Simulation summary

At the PBE level, CoPt2Cu (P-6m2) shows a density of 15.38 g/cm³, a mean NN distance of 2.651 Å, a lattice parameter a of 2.723 Å, a c-axis length of 8.615 Å and a Pt-site bond length averaged over the 12 nearest neighbours of 2.695 Å.
According to PBEsol, Fe2LiTl (P63/mmc, No. 194) has a density of 9.001 g/cm³, a mean NN distance of 2.544 Å, a lattice parameter a of 4.216 Å, a c-axis length of 7.741 Å and a Fe-site bond length averaged over the 11 nearest neighbours of 2.661 Å.
At the PBE level, AlGa5P6 (C222, No. 21) shows a density of 3.727 g/cm³, a mean NN distance of 2.382 Å, a lattice parameter a of 5.505 Å, a cell parameter along the b axis of 16.51 Å, a c-axis length of 5.505 Å and a P-site bond length averaged over the 4 nearest neighbours of 2.384 Å.
According to PBE, zirconium germanate (I-4m2, No. 119) has a density of 4.916 g/cm³, a mean NN distance of 1.952 Å, a lattice parameter a of 3.859 Å, a c-axis length of 10.34 Å and a Ge-site bond length averaged over the 6 nearest neighbours of 1.950 Å.
According to PBEsol, barium manganese arsenide (I4/mmm, No. 139) (remark: not the ground state) has a density of 6.782 g/cm³, a mean NN distance of 2.562 Å, a lattice parameter a of 3.833 Å, a c-axis length of 13.24 Å and an As-site bond length averaged over the 4 nearest neighbours of 2.374 Å.
At the PBE level, GeHf2O6 (C2, No. 5) shows a density of 4.494 g/cm³, a mean NN distance of 1.845 Å, a lattice parameter a of 9.961 Å, a cell parameter along the b axis of 6.053 Å, a c-axis length of 6.445 Å and an angle β between the conventional lattice vectors a and c of 91.77 degrees.
According to PBEsol, O3-sodium cobalt oxide (R-3m, No. 166) has a density of 5.099 g/cm³, a mean NN distance of 2.023 Å, a lattice parameter a of 2.891 Å, a c-axis length of 15.38 Å and a Co-site bond length averaged over the 6 nearest neighbours of 1.925 Å. Measurements on it find a = 2.886, c = 15.587 Å (O3-type layered, 300 K, hexagonal setting, synchrotron powder XRD).
At the r2SCAN level, BiHf2LiO6 (Fm-3m, No. 225) shows a density of 8.270 g/cm³, a mean NN distance of 2.201 Å, a lattice parameter a of 8.129 Å and a Li-site bond length averaged over the 12 nearest neighbours of 2.874 Å.
At the PBE level, ordered Cs0.75Rb0.25Cl (I4/mmm, No. 139) shows a density of 3.610 g/cm³ and a mean NN distance of 3.590 Å.
At the PBE level, BaP2Ru2 (I4/mmm, No. 139) shows a density of 6.645 g/cm³, a mean NN distance of 2.551 Å, a lattice parameter a of 4.056 Å, a c-axis length of 12.19 Å and a P-site bond length averaged over the 4 nearest neighbours of 2.327 Å.
According to PBE+D3(BJ), Mo4S3Se5 (Cm) has a density of 6.434 g/cm³, a mean NN distance of 2.450 Å, a lattice parameter a of 25.61 Å, a cell parameter along the b axis of 3.229 Å, a c-axis length of 5.586 Å and an angle β between the conventional lattice vectors a and c of 102.2 degrees.
According to PBEsol, GaN4Sc2Y (Pmmm, No. 47) has a density of 5.450 g/cm³, a mean NN distance of 2.202 Å, a lattice parameter a of 3.177 Å, a cell parameter along the b axis of 4.637 Å, a c-axis length of 6.299 Å and an Y-site bond length averaged over the 6 nearest neighbours of 2.327 Å.